Computed values

When NiSr₂O₂Br₂ (I4/mmm) (spins alternating (101) planes) is calculated with HSE06+D3(BJ), the largest spin moment on one atom is 0.037 μB.
When CaMnRhP₂ (calcium manganese rhodium phosphide) (I4̄m2) is calculated with PBEsol+DMFT, the theoretical band gap is 0.0 eV.
When InZrN₂ (indium zirconium nitride) (Fd3̄m) is calculated with LDA, the density of states within about 0.4 eV of the Fermi level is 0.373 states/eV per atom.
When Sr₂SeI₂ (P3̄m1) is calculated with rev-vdW-DF2, the lowest optical phonon at the zone centre (negative if imaginary) is 45.60 cm⁻¹, the onset of strong absorption (10 per μm) is 3.468 eV, the reflectance at 589 nm is 15.50 %, the refractive index at 589 nm is 2.299, the extinction coefficient at 589 nm is 0.000 and the refractive index at 193 nm is 2.086.
When intermetallic Co₃Pd (Imm2) is calculated with PBEsol, the lattice constant a is 2.568 Å, the lattice constant b is 8.191 Å, the lattice constant c is 4.396 Å, the density is 10.17 g/cm³ and the mean distance to the nearest neighbour is 2.481 Å.
We ran HSE06 on Al₂Sc₂B₃N₇ (Imm2) and found that its theoretical band gap is 2.6 eV.
We ran rVV10 on C₆H₁₁NO₂ (Pna2₁) (at 6 GPa) and found that its theoretical smallest direct gap is 4.411 eV.
We ran r2SCAN+rVV10 on Pb₃O₄ (lead oxide) (P2₁/c) and found that its shear modulus (Hill average) is 20.11 GPa, its Young's modulus (Hill average) is 49.09 GPa and its Poisson's ratio (Hill average) is 0.220.
We ran r2SCAN+D3(BJ) on C6H2B2Cl2O4 (P-1) (at 2 GPa) and found that its volume is 11 Å³ per atom. Measurements on C6H2B2Cl2O4 (P-1) at ambient pressure find a volume of 13.04 Å³/atom (100 K, diffraction).
When LaAuSe₂ (lanthanum gold selenide) (Pnnm) is calculated with vdW-DF, the energy of formation is -1.3 eV per atom.
When intermetallic Hf₄ZrRh (P4/mmm) (+0.5% uniaxial strain along [001]) is calculated with PBEsol, the volume is 20 Å³ per atom.
We ran mTASK on B₇As₃Sb₄ (R3) (-1.2% biaxial strain in the (0001) plane) and found that its hole mass (harmonic mean over directions) is 0.189 m_e.